Rh$_{2}$SiP (P2$_{1}$/m)
functional: r2SCAN meta-GGA
volumetric mass density: 7.93 g cm⁻³
atomisation energy per atom: 5.54 eV/atom
total DOS at the Fermi energy: 0.15 per eV per atom

sodium thallium scandium fluoride NaTl$_{2}$ScF$_{6}$ (Fm$\bar{3}$m)
functional: HSE06 hybrid DFT
theoretical band gap E$_{g}$: 5.68 eV

BiNbO4 (C2/c)
functional: r2SCAN+D4
average volume per atom: 13.1 Å^3/atom
expt.: BiNbO4 (P-1): volume = 13.55 Å³/atom (diffraction)

potassium lithium antimonide K$_{2}$Li$_{3}$Sb (P3m1)
functional: r2SCAN meta-GGA
average volume per atom: 35.8 Å^3/atom